Computed values

According to DFT-r2SCAN, Ir2ZrSi [P63/mmc] has an average volume per atom of 16.1 Å^3/atom.
According to DFT-r2SCAN, rhodium telluride (Rh2Te3) [#167] has an average volume per atom of 23.2 Å^3/atom.
At the DFT-PBEsol level, lanthanum gold antimonide (LaAuSb2) [#129] shows an average volume per atom of 25.3 Å^3/atom. When LaAuSb2 (P4/nmm) is measured, the volume is 25.66 Å³/atom (diffraction).
At the DFT-r2SCAN level, cesium lutetium tin oxide (CsLuSn2O6) [#63] shows an average volume per atom of 19.7 Å^3/atom.